DFT results

Compound & Space group & System & Functional & Average volume per atom [A^3/atom] & experimental value \\
\hline
trigonal Cu$_2$S$_2$Sr & P$\bar{3}$m1, trigonal & - & PBEsol & 17.9 & - \\
cubic Pb$_7$Se$_8$Sn & Fm$\bar{3}$m, cubic & (001)-plane biaxial strain: +0.5% & PET-MAD-S 1.6 (machine-learned potential) & 29.6 & - \\
Zn2Pb2SSe3 & P3m1 & - & PBEsol & 27.9 & - \\
CdSnSb2 & Pmm2 & - & r2SCAN & 35.0 & - \\
monoclinic Ge$_2$SeTe & Cm, monoclinic & (001)-plane biaxial strain: +1.5% & HSE06 & 25.9 & - \\
corundum-type In$_2$S$_3$ & - & -0.75% uniaxial strain parallel to [0001] & r2SCAN & 22.2 & unstrained In2S3 (R-3c): volume = 21.83 Å³/atom (diffraction) \\
Ag2P2S7 & C2/m & - & PBEsol & 21.8 & - \\
ZrTe2 & I-42d & - & PBEsol & 36.7 & - \\
orthorhombic Ag$_6$Ge$_5$In$_2$Sn$_3$Sr$_4$ & Fmm2, orthorhombic & - & PBEsol & 23.0 & - \\
tetragonal HgIn$_2$S$_4$ & I$\bar{4}$, tetragonal & - & SevenNet-0+D3(BJ) (machine-learned potential) & 25.5 & HgIn2S4 (Fd-3m): volume = 22.57 Å³/atom (diffraction) \\
TiNi5 & C2/m & - & GAM & 11.6 & - \\
tetragonal Ni$_2$P$_2$Y & P4/nmm, tetragonal & - & r2SCAN & 14.2 & - \\
tetragonal Nb$_8$Ti & I4/mmm, tetragonal & (100)-plane biaxial strain: -1.2% & r2SCAN & 17.7 & - \\
monoclinic CdSeTeZn & Cc, monoclinic & - & PBEsol & 27.9 & - \\
orthorhombic O$_8$U$_3$ & Cmmm, orthorhombic & (010)-plane biaxial strain: +1.5% & PBEsol & 15.3 & unstrained O8U3 (C222): volume = 15.08 Å³/atom (diffraction) \\
TiCrNi6 & Pmm2 & - & r2SCAN & 11.2 & - \\
C3H6N8 & P-1 & at 1 GPa & r2SCAN+rVV10 & 7.9 & C3H6N8 (P-1) at ambient pressure: volume = 8.57 Å³/atom (150 K, diffraction) \\
BeCd4Se5 & I-4 & - & PBEsol+D3(BJ) & 24.6 & - \\
monoclinic Ag$_3$Ba$_3$CaPd$_3$Sr$_2$ & C2, monoclinic & (100)-plane biaxial strain: +1% & MACE-MPA-0 (machine-learned potential) & 31.9 & - \\
tetragonal Al$_4$S$_2$SiSn & I$\bar{4}$, tetragonal & - & PBEsol & 23.0 & - \\
monoclinic RbRuS$_2$ & C2/c, monoclinic & at a pressure of 6 GPa & r2SCAN & 22.1 & - \\
monoclinic CrF$_5$ & C2/m, monoclinic & - & rev-vdW-DF2 & 12.7 & - \\
monoclinic Al$_2$As$_7$Ga$_5$InSb & Pm, monoclinic & -1% uniaxial strain parallel to [001] & MACE-MPA-0 (machine-learned potential) & 24.9 & - \\
Ti & Fm-3m & - & LDA & 16.0 & Ti (P63/mmc): volume = 17.64 Å³/atom (diffraction) \\